Calculated properties

Task: estimate the DFT (PBEsol) result for hexagonal HfZrMoN3 (hafnium zirconium molybdenum nitride) (space group P63mc, No. 186).
Answer: energy of formation -1.29 eV per atom

Q: What does DFT-LDA give for rock salt NbC (space group Fm-3m, No. 225) (+2% biaxial strain in the (110) plane)?
A: The density of states within about 0.2 eV of the Fermi level is 0.376 states/eV per atom, the mean Fermi velocity is 7.794 10⁵ m/s, the Drude plasma energy (mean over directions) is 7.287 eV, the resistivity times mean free path, ρλ (mean over directions) is 7.354 10⁻¹⁶ Ω m² and the mean in-plane stress, positive in tension is 12.21 GPa.

Q: What does HSE06+BSE give for orthorhombic MgVO3 (magnesium vanadium oxide) (space group Cmcm, No. 63) (-2% uniaxial strain along [001])?
A: The binding energy of the lowest direct exciton is 3.311 eV and the energy of the lowest bright exciton is 2.909 eV.

Task: estimate the PBEsol0+SOC result for monoclinic Sc2Cu2STe3 (space group C2, No. 5).
Answer: calculated band gap 0.70 eV

Q: What does HSE06 hybrid DFT give for orthorhombic AuSnSb2 (gold tin antimonide) (space group Cmmm, No. 65) (at 1 GPa)?
A: The volume is 25.3 Å³ per atom.

Q: What does PBEsol+SOC give for tetragonal LaSi2Al2 (space group I4/mmm, No. 139)?
A: The density of states within about 0.2 eV of the Fermi level is 0.523 states/eV per atom.

Task: estimate the SCAN+rVV10 result for monoclinic Cd3Mg2SeS4 (space group Cm, No. 8) (remark: doubtful: it includes the strain energy of another functional's geometry).
Answer: energy of formation -1.10 eV per atom

Task: estimate the MACE-MPA-0 (machine-learned potential) result for orthorhombic SnSr2S3Se (space group Ama2, No. 40) (remark: without LO-TO splitting).
Answer: top optical phonon 337 cm⁻¹

Task: estimate the DFT (PBEsol) result for LiAgAl2Se4 (space group I-42m).
Answer: shear modulus (Hill average) 17.71 GPa, Young's modulus (Hill average) 47.56 GPa, elastic constant C11 65.85 GPa, elastic constant C12 48.84 GPa and elastic constant C13 39.22 GPa

Q: What does DFT (PBEsol) give for tetragonal Co2ZrGe2 (cobalt zirconium germanide) (space group I4/mmm, No. 139) (-1.6% biaxial strain in the (110) plane) (remark: without LO-TO splitting)?
A: The top optical phonon is 354 cm⁻¹.

Task: estimate the r2SCAN meta-GGA result for VGeO4 (space group I-4) (-1% uniaxial strain along [001]).
Answer: volume 17.8 Å³ per atom

Task: estimate the WC result for rhombohedral CaLaTi2O6 (calcium lanthanum titanium oxide) (space group R32, No. 155) (remark: doubtful: it includes the strain energy of another functional's geometry).
Answer: energy of formation -3.29 eV per atom

Q: What does DFT (PBEsol) give for La6Pb3O2 (space group I4/mmm)?
A: The energy of formation is -1.47 eV per atom.

Q: What does r2SCAN meta-GGA give for orthorhombic RuB2 (+1% biaxial strain in the (100) plane, other dimensions held) (remark: without LO-TO splitting)?
A: The top optical phonon is 815 cm⁻¹.

Q: What does r2SCAN meta-GGA give for tetragonal Zr3ScV4Ge4 (zirconium scandium vanadium germanide) (space group I4mm, No. 107)?
A: The energy of formation is -0.74 eV per atom.

Q: What does HSE06 hybrid DFT give for tetragonal GeO2 (space group I-4m2, No. 119)?
A: The calculated band gap is 5.77 eV.
Experiment gives GeO2 (rutile, P42/mnm) a band gap of 4.68 eV (10 K, optical absorption).